## ZrVBr6 (P-31m)
revTPSS results
remark: doubtful: it includes the strain energy of another functional's geometry
E_f: -1.33 eV/atom

## La1 Ni4 Zn1 (Cmmm)
SCAN+rVV10 results
V/N: 14.2 Å³/atom

## I2 S1 Sr2 (R-3m)
rVV10 results
V/N: 36.9 Å³/atom

## Co1 Ir1 Mg1 Zr1 (F-43m)
PBEsol results
E_f: -0.46 eV/atom

## Ba1 La1 Pd2 (P4/mmm)
PBEsol results
⟨ρλ⟩ (orientational average): 16.08 10⁻¹⁶ Ω m²
bulk resistivity × MFP, basal plane: 14.01 10⁻¹⁶ Ω m²
bulk resistivity × MFP, c direction: 22.84 10⁻¹⁶ Ω m²
Hill-averaged Poisson ratio: 0.344
longitudinal sound velocity v_l (polycrystalline): 3.129 km s⁻¹
isotropic aggregate V_S: 1.526 km s⁻¹

## Al1 As1 O4 (P3121), +1.5% biaxial strain parallel to (0001)
PBEsol results
remark: without LO-TO splitting
highest optical phonon frequency at Γ: 991 cm-1

## Pt1 Sn1 Zr1 (F-43m)
PET-OMAD-S (machine-learned potential) results
remark: without LO-TO splitting
highest optical phonon frequency at Γ: 188 cm-1

## Ga1 Ni1 Ta1 (F-43m), (001) plane strained biaxially by +2%, remaining dimensions unchanged
HSE06 results
remark: without LO-TO splitting
highest optical phonon frequency at Γ: 257 cm-1

## K2 Pd1 S2 (Immm)
PBEsol on HSE06 bands + spin-orbit coupling results
μ_n (directional avg., T = 300 K): 13.23 cm2/V·s

## chalcopyrite CuAlTe2, (001) plane strained biaxially by -2.4%, remaining dimensions unchanged
HSE06 results
theoretical electronic band gap: 2.29 eV
observed: unstrained CuAlTe2 (I-42d): band gap 2.06 eV (approximate)

## Y4Se3SCl4 (Fmm2), +1.5% shear strain between [100] and [001]
rVV10 results
remark: without LO-TO splitting
highest optical phonon frequency at Γ: 271 cm-1

## TaNb2W2Mo (Amm2)
r²SCAN results
V/N: 16.8 Å³/atom

## HfSnGe2O8 (Imm2)
HSEsol results
theoretical electronic band gap: 3.38 eV

## Cd1 Cu1 In1 S3 (Cm)
r²SCAN results
remark: doubtful: the gap is so narrow that the bands may be inverted
electron band mass: 0.08 mₑ

## Be4 O1 Se3 (Amm2)
r2SCAN+D3(BJ) results
E_f: -1.11 eV/atom

## ordered Si2.5Ge1.5C (R3m), under 2 GPa
r2SCAN+SOC results
D(E) averaged from about 0.2 eV below to about 0.2 eV above E_F: 0.114 states/eV per atom

## O5 Pb2 W1 (C2/c)
HSE06 results
E_f: -1.63 eV/atom

## NiAg2In (I4/mmm), on the lattice of AuAg2In
HSE06 results
remark: doubtful; without LO-TO splitting
highest optical phonon frequency at Γ: 149 cm-1

## CdPtF6 (R-3)
PBEsol results
E_f: -1.68 eV/atom

## B1 Co1 (Pnma), -0.8% biaxial strain parallel to (001)
r²SCAN results
unit cell dimension a: 5.073 Å
unit-cell parameter b: 3.020 Å
cell parameter along the c axis: 3.908 Å
ρ_calc: 7.738 g/cc
mean nearest-neighbor separation: 1.945 Å
smallest first-neighbour distance of boron: 1.829 Å
observed: B1 Co1 (Pnma): a = 5.247, b = 3.045, c = 3.954 Å (Guinier powder XRD, on the paper's own axes); unstrained B1 Co1 (Pnma): density 7.25 g/cm³ (single crystal, 291 K, specific gravity)

## Hf1 S1 Se1 (P3m1), under 8 GPa
vdW-DF2 results
V/N: 22.3 Å³/atom

## Cd4 S1 Se2 Te1 (P3m1)
mBJ results
m_h* (harmonic average over directions): 0.445 mₑ

## Al2 Ni3 Zn1 (P4/mmm)
GAM results
E_f: -0.54 eV/atom

## ordered In0.8Al0.2As (I-4m2)
r²SCAN results
softest optical mode frequency at q = 0 (negative if unstable): 46.27 cm-1

## SrCu2Al3 (P6/mmm), on the lattice of SrAg2Al3
r²SCAN results
D(E) averaged from about 0.2 eV below to about 0.2 eV above E_F: 0.318 states/eV per atom
direction-averaged ω_p: 5.216 eV
ab-plane unscreened plasma frequency: 5.132 eV
intraband plasma frequency ω_p (E ∥ c): 5.380 eV
⟨ρλ⟩ (orientational average): 15.86 10⁻¹⁶ Ω m²
bulk resistivity × MFP, basal plane: 16.04 10⁻¹⁶ Ω m²

## CsRbLi2I4 (Imm2)
vdW-DF results
remark: doubtful
m_h* (harmonic average over directions): 0.956 mₑ

## Ga1 K1 O2 (P63/mmc)
PBEsol results
electron band mass: 0.32 mₑ

## Cd2ZnSeTe2 (Imm2)
r²SCAN results
unit cell dimension a: 4.409 Å
unit-cell parameter b: 4.444 Å
cell parameter along the c axis: 18.83 Å
ρ_calc: 5.621 g/cc
mean nearest-neighbor separation: 2.671 Å

## ThSi2-type BaGe2 (I41/amd)
PBEsol results
resistivity ρ at 300 K: 113.3 uOhm cm

## Cl4 S1 W1 (P-1), under 1 GPa
r2SCAN+D3(BJ) results
remark: without LO-TO splitting
highest optical phonon frequency at Γ: 574 cm-1

## Ce6 Ir1 O12 (R-3)
SevenNet-0 (machine-learned potential) results
stiffness matrix element C44: 58.44 GPa
Hill-averaged Poisson ratio: 0.332
longitudinal sound velocity v_l (polycrystalline): 5.365 km s⁻¹
isotropic aggregate V_S: 2.693 km s⁻¹
θ_D from the mean sound velocity: 366.5 K

## MgScCuSn (F-43m), on the lattice of MgScPdSn
r2SCAN+rVV10 results
theoretical electronic band gap: 0.00 eV